Simulation summary

* MgZnO2 (space group P-6m2), +2% uniaxial strain along [1-100], other dimensions held: mBJ calculated direct gap Eg,dir 3.799 eV; vs observed: MgZnO2 (alloy, P63mc): band gap 4.5 eV (film)
* Si2GeSn (space group #115), biaxially strained by -1.5% in the (001) plane, cell otherwise fixed: B3PW91 calculated direct gap Eg,dir 1.437 eV
* zinc-blende boron monophosphide: GLLB-SC calculated direct gap Eg,dir 4.104 eV; vs observed: BP (F-43m): smallest direct gap 4.25 eV (film, photo- and electroreflectance)
* half-Heusler lithium zinc phosphide, uniaxial strain ∥ [111]: -2.25%, transverse dimensions constant: r2SCAN+rVV10 calculated direct gap Eg,dir 2.217 eV
* cubic zinc(II) sulfide: GW (G0W0 from PBE) calculated direct gap Eg,dir 3.366 eV; vs observed: band gap 3.8 eV (sphalerite, p-type)
* GaAs (gallium(III) arsenide): PW91 calculated direct gap Eg,dir 0.429 eV; vs observed: band gap 1.4 eV (cubic, 298 K)
* K2PdBr4 (potassium tetrabromopalladate) (space group #123), at the lattice parameters of K2PdCl4: DFT-PBE calculated direct gap Eg,dir 0.998 eV; vs observed: unstrained K2PdBr4 (P4/mmm): optical gap 1.82 eV (single crystal, 8 K, optical absorption)
* Al2AsSb (space group #115), under biaxial strain of -0.75% in the (001) plane: DFT-PBEsol calculated direct gap Eg,dir 0.642 eV
* Ga2AlP2Sb (space group I-4m2), on the lattice of Ga2AlP2As: HSE06@PBE calculated direct gap Eg,dir 1.290 eV
* SrGaSiH (space group #156), under biaxial strain of +1.2% in the (0001) plane: HSE06@PBE calculated direct gap Eg,dir 1.597 eV
* CsAu (caesium auride) (space group #221): HSE06@PBE calculated direct gap Eg,dir 1.501 eV
* KO3Br (space group R3m), +2.4% biaxial strain in the (0001) plane: vdW-DF-cx calculated direct gap Eg,dir 3.126 eV
* C (space group Fd-3m), at 4 GPa: PBE0@PBE calculated direct gap Eg,dir 7.663 eV; vs observed: C (diamond, Fd-3m) at ambient pressure: smallest direct gap 7.4 eV (300 K)
* rock-salt strontium monoselenide (space group #225), +4.5% shear, axes [001] and [110]: HSE06@PBE calculated direct gap Eg,dir 3.611 eV; vs observed: unstrained SrSe (Fm-3m): smallest direct gap 4.47 eV (single crystal, optical spectra)
* CdTe (cadmium(II) telluride), under biaxial strain of +1% in the (001) plane: HSE06@PBE calculated direct gap Eg,dir 1.354 eV; vs observed: unstrained CdTe (F-43m): band gap 1.56 eV (0 K)
* AlN (aluminium nitride), P = 20 GPa: HSE06@PBE calculated direct gap Eg,dir 6.316 eV; vs observed: AlN (P63mc) at ambient pressure: band gap 6.02 eV
* YInN2 (space group P-4m2): PBE0 calculated direct gap Eg,dir 3.175 eV
* SiC (carborundum) (space group #156), under biaxial strain of +0.75% in the (0001) plane: GW (G0W0 from PBE) calculated direct gap Eg,dir 3.173 eV; vs observed: unstrained SiC (3C, F-43m): smallest direct gap 6.0 eV (298 K)
* antifluorite dilithium telluride, +1.2% strain applied along the [111] axis: DFT-HSE06 calculated direct gap Eg,dir 3.888 eV
* B3 beryllium sulphide, +0.8% strain applied along the [111] axis: GW (G0W0 from PBE) calculated direct gap Eg,dir 7.268 eV
* SrMg2Bi2 intermetallic (space group #164): revPBE calculated direct gap Eg,dir 0.616 eV
* MgO (space group Fm-3m), -1.5% biaxial strain in the (001) plane, other dimensions held: GW (G0W0 from PBE) calculated direct gap Eg,dir 7.502 eV; vs observed: unstrained MgO (rock salt, Fm-3m): band gap 7.83 eV
* TiSiC2 (space group #160), -1% strain applied along the [1-100] axis: SCAN calculated direct gap Eg,dir 1.635 eV
* GaSb (gallium(III) antimonide): PBE0 calculated direct gap Eg,dir 1.552 eV; vs observed: band gap 0.67 eV (298 K)
* antifluorite Rb2S (space group Fm-3m): GW (G0W0 from PBE) calculated direct gap Eg,dir 4.016 eV
* stishovite (silicon dioxide), -1% strain applied along the [100] axis: PBE+D3 calculated direct gap Eg,dir 5.533 eV; vs observed: unstrained SiO2 (P42/mnm): optical gap 8.75 eV (single crystal, 290 K, optical absorption threshold)
* GaBP2 (space group R3m), +2% biaxial strain in the (0001) plane: PBE0@PBE calculated direct gap Eg,dir 2.546 eV
* magnesium zinc oxide MgZn2O3 (space group #139), -0.75% strain applied along the [001] axis: DFT-HSE06 calculated direct gap Eg,dir 4.470 eV; vs observed: MgZn2O3 (alloy, P63mc): band gap 3.99 eV (film, optical transmission)
* LiSbTe2 (space group #166): DFT-PBEsol calculated direct gap Eg,dir 0.717 eV
* Sc2AlN3 (space group I4/mmm): optB88-vdW calculated direct gap Eg,dir 0.467 eV
* ScAl2N3 (space group P3m1), +1% uniaxial strain along [0001]: PBE0 calculated direct gap Eg,dir 5.061 eV
* calcium zinc nitride Ca2ZnN2 (space group #139): HSE06@PBE calculated direct gap Eg,dir 2.026 eV; vs observed: smallest direct gap 1.9 eV (crystalline Ca2ZnN2, powder)